DFT results

With PET-OMat-S (machine-learned potential), we obtain for Li6VCl8 (Fm-3m) a volume of 18 Å³/atom. In experiments on it, the volume is 18.18 Å³/atom (diffraction).
Calculations on a (110)-oriented surface of zinc-blende aluminium arsenide (thickness t = 14.2 Å) with HSE06@PBE yield a computed smallest direct gap of 2.116 eV. When bulk AlAs (F-43m) is measured, the smallest direct gap is 3.0 eV (298 K).
Calculations on alpha-germanium with DFT (PBE) yield a volume of 24 Å³/atom. In the lab, Ge (Fd-3m) shows a volume of 22.63 Å³/atom (diffraction).
With revTPSS, we obtain for a neutral vacant W site (Va_W) in WGe2 (tungsten digermanide) (#139) (27-atom simulation cell, W-rich chemical potentials) (remark: doubtful: it includes the strain energy of another functional's geometry) a formation energy of 1.8 eV.
Calculations on Al2Ga3As3Sb2 (R3m) with DFT (PBE) yield an energy of mixing from Ga5As3Sb2 and Al5As3Sb2 in the R3m structure of 1.726 meV/atom.
Calculations on Sc substituting for Zr in ZrTa2C3 (C2/m) (25% Sc) with DFT (PBEsol) yield a density of states within about 0.4 eV of the Fermi level of 0.271 states/eV per atom.
With DFT-LDA, we obtain for a (100)-oriented surface of RuAuGe2 (#31) (thickness t = 5.5 Å) a density of states within about 0.2 eV of the Fermi level of 0.558 states/eV per atom.
Calculations on a 2D form of Ga6Te2SSe3 with PBEsol+D3 (remark: doubtful: it includes the strain energy of another functional's geometry) yield an energy of mixing from Ga2TeSe and Ga2SSe as such sheets of -10.61 meV/atom.
With DFT-LDA, we obtain for a 2D form of ZrSnS2Se2 (#10) (layer count 3) (remark: doubtful) a density of states within about 0.2 eV of the Fermi level of 0.197 states/eV per atom.
Calculations on Si6BiGe5 (P1) (middle pair) with DFT (PBEsol) (remark: doubtful) yield an interaction energy of the pair (negative for attraction) of -0.196 eV.
Calculations on a (110)-oriented surface of Rb2ClI (#123) (thickness t = 11.7 Å) with HSE06@PBE yield an electron affinity of 1.4 eV.
Calculations on a (11-20)-oriented surface of ZrWN2 (#187) (thickness t = 3.6 Å) with PET-OMAD-S (machine-learned potential) yield a surface energy of 1.4 J/m2.
With DFT (PBE), we obtain for Al-site Pb (Pb_Al) in Ti2NbRu4Al (#166) (1/4 substitution) a substitution energy of 2.8 eV.
With r2SCAN+D3(BJ), we obtain for Ga4Te3Se (#156) a lattice constant a of 3.997 Å and a lattice constant c of 16.72 Å.
Calculations on Ca6As2ICl2Br3 (#25) with SevenNet-l3i5 (machine-learned potential) yield a highest zone-centre vibration of the computed cell of 210.7 cm⁻¹ and an energy of mixing from Ca6As2Cl3Br3 and Ca6As2I3Br3 in the P-4m2 structure of 4.958 meV/atom.
Calculations on ScInN2 (#10) with DFT (PBEsol) yield a static dielectric constant of 45.
With DFT-LDA, we obtain for Sb4Se3STe2 (Pm) (remark: doubtful: it includes the strain energy of another functional's geometry) a formation energy of -0.2 eV/atom.
Calculations on Nb4P4SeS3 (C2) with DFT (PBE) (remark: doubtful: it includes the strain energy of another functional's geometry) yield an energy of mixing from NbPSe and NbPS in the Immm structure of 7.220 meV/atom.
With DFT (PBE), we obtain for a (11-20)-oriented surface of Sc3InN4 (#166) (thickness t = 6.5 Å) an ionization potential of 4.0 eV.
Calculations on α-cristobalite gallium(III) phosphate with DFT (PBE) (remark: doubtful: it includes the strain energy of another functional's geometry) yield a formation energy of -2.1 eV/atom. In experiments on GaPO4 (trigonal, P3121), the formation enthalpy is -2.441 eV/atom.
Calculations on a (001)-oriented surface of B20 RhSn (thickness t = 10.3 Å) with PET-OMat-S (machine-learned potential) yield a surface energy of 0.9 J/m2.
Calculations on the (10-10) surface of CoNi (R-3m) (5.6 Å film) with DFT (PBEsol) yield a work function of 4.8 eV.
With DFT (PBE), we obtain for the (110) surface of TaTe4 (P4/mcc) (14.1 Å film) a surface energy of 0.2 J/m2.
With PBE+D3(BJ), we obtain for a 2D form of MgSn2O3 (#12) (layer count 2) a mean distance to the nearest neighbour of 2.062 Å, a height between the outermost atoms of 7.113 Å and a mean spacing of the layers of 4.689 Å.